With r2SCAN+D4, we obtain for Nd4InSbS9 (P43212) a formation energy of -1.82 eV/atom.
Calculations on YbAgGe (P6̄2m) with revTPSS yield a formation energy of -0.60 eV/atom.
Calculations on GdFeO3-type BaZrS₃ with r2SCAN+D3 yield a formation energy of -2.17 eV/atom.
With HSEsol, we obtain for MgFe₂O₄ (Imma) a formation energy of -2.13 eV/atom. Experiment gives MgFe2O4 (magnesioferrite, Fd-3m) a formation enthalpy of -1441.5 kJ/mol (298.15 K).
Calculations on monoclinic MoO₂ (P2₁/c) with r²SCAN yield a formation energy of -2.10 eV/atom. Measurements on MoO2 (P21/c) find a formation enthalpy of -2.016 eV/atom (298 K).
Calculations on Fe₃Al₂Si₄ (Cmcm) with GGA-PBEsol yield a formation energy of -0.51 eV/atom.
With GGA-PBE, we obtain for iseite (Mn₂Mo₃O₈) a formation energy of -1.79 eV/atom.
With rVV10, we obtain for CeRhIn₅ (P4/mmm) a formation energy of -0.41 eV/atom.
Calculations on Hf₃Si₂ (P4/mbm) with SCAN yield a formation energy of -0.78 eV/atom.
Calculations on bowieite (Rh₂S₃) with HSE yield a formation energy of -0.70 eV/atom. Measurements on it find a formation enthalpy of -260 kJ/mol (298 K, thermochemical tables).
With GGA-PBE, we obtain for CrB-type YSi a formation energy of -0.86 eV/atom. In the lab, it shows a formation enthalpy of -135 kJ/mol (298 K).
With LDA, we obtain for rock-salt YbSe (Fm-3m) a formation energy of -2.04 eV/atom. Experiment gives it a formation enthalpy of -443.9 kJ/mol (298 K).